formula	space group	case	method	remark	calculated VBM–CBM gap [eV]	measured
ZrTiTa2Mo6 intermetallic	Amm2, #38	-	HSE06	-	0.00	-
Zr8Co2FeNi intermetallic	P422, #89	-	HSE03	-	0.00	-
strontium zinc tin silicide SrZn2SnSi	I4mm, #107	-	HSE06	-	0.00	-
RhAsSe	P2_13, #198	(111)-plane biaxial strain: +0.75%	MN12-SX	-	1.81	-
ScSeF	C2/m	+1.5% biaxial strain in the (001) plane	r²SCAN+D3(BJ)	-	2.08	-
In4N3As	P3m1	-2.4% uniaxial strain along [0001]	HSE06	-	0.00	-
Ti3Ge	I4/mmm	-	MS2	-	0.00	-
Nb2Mn intermetallic	I4/mcm, #140	-	HSE06	-	0.00	-
magnesium yttrium rhodium silicide Mg3Y3RhSi2	P-62m, #189	-	HSE12s	-	0.00	-
Pb2CaBrCl5	Cm, #8	-	r²SCAN50	-	7.28	-
AlIn5NP5	Cm, #8	-	HSE06	-	0.25	-
InHg2AgTe2Se2	Fmm2, #42	-	LC-ωPBE	-	4.78	-
Cs2HOCl	P2_1/m, #11	using the Rb2HOCl cell parameters	HSE06	-	5.59	-
CaZr2Ir2 intermetallic	I4/mmm, #139	(001)-plane biaxial strain: -1.5%	LDA	-	0.00	-
BaMgIn3 intermetallic	I-4m2, #119	-	r²SCAN+D3(BJ)-ATM+SOC	-	0.00	-
yttrium copper molybdenum oxide YCuMo2O8	P-1, #2	-	GW (G0W0@HSE06)	-	1.78	-
SnGeSi4	P3m1, #156	ε = +1.6% along [0001], all other strain components zero	PBEsol+SOC	-	0.00	-
GeSi5	I-4m2	-3% uniaxial strain along [110], other dimensions held	HSE06	-	0.75	-
zirconium tantalum carbide ZrTa2C	P6_3/mmc, #194	using the ZrW2C cell parameters	r²SCAN+SOC	-	0.00	-
ZrNb4 intermetallic	R-3m, #166	-	HSE06	-	0.00	-
magnesium mercury zinc selenide Mg2HgZn2Se5	R3m, #160	using the Mg2HgZn2S5 cell parameters	r²SCAN	-	1.45	-
beta-Sn	-	uniaxially strained by -1% along [001]	LDA+SOC	-	0.00	unstrained Sn (I41/amd): band gap = 0 eV (a metal, no gap)
lead cadmium iodide Pb2CdI6	P-31m, #162	-	GW (G0W0@r²SCAN)	-	3.78	-
copper tin telluride Cu2SnTe3	Imm2, #44	(001)-plane biaxial strain: -1.6%	HSE06	doubtful	0.29	-